DFT results

1. silicon(IV) sulfide (SiS₂) (Pna2₁, #33), under biaxial strain of +1.5% in the (001) plane: HSE06 calculated min. direct gap 4.341 eV, strain energy E_s 1.986 meV per atom, mean in-plane stress σ_∥ (positive = tensile) 0.913 GPa
2. Cd₂Zn₅Se₇ (R3m, #160): GGA-PBEsol E_f -0.62 eV per atom
3. Ru₂Si (I4/mmm, #139), lattice parameters set to Pt₂Si values: HSE06 (remark: without LO-TO splitting) highest-frequency Γ mode without LO–TO splitting 360 1/cm
4. Zn4As2IBr (I-4), +1.6% biaxial strain in the (100) plane: GGA-PBEsol calculated band-gap energy 1.07 eV
5. Ba2N2H (C2/c): BEEF-vdW E_f -0.58 eV per atom
6. cobalt monosilicide (CoSi) (Pnma, #62), ε = +1% along [010], all other strain components zero: SevenNet-0 (machine-learned potential) (remark: without LO-TO splitting) highest-frequency Γ mode without LO–TO splitting 388 1/cm [experimental value: unstrained CoSi (P213): highest zone-centre phonon 420 cm⁻¹ (single crystal, infrared reflectivity)]
7. K₂AuBi (Cmcm, #63): PBEsol+D3(BJ) V/N 30.9 Å3/atom
8. AlB2-type hafnium diboride, -3% axial strain in the [112̄0] direction: r²SCAN length of lattice vector a 3.116 Å, lattice constant c 3.508 Å, crystal density 11.45 g/cc, mean NN distance 2.011 Å, min. B–1NN distance 1.770 Å, d_max from B to its first coordination shell 1.815 Å [experimental value: unstrained HfB2 (AlB2 type, P6/mmm): a = 3.142, c = 3.477 Å; unstrained HfB2 (P6/mmm): density 11.01 g/cm³]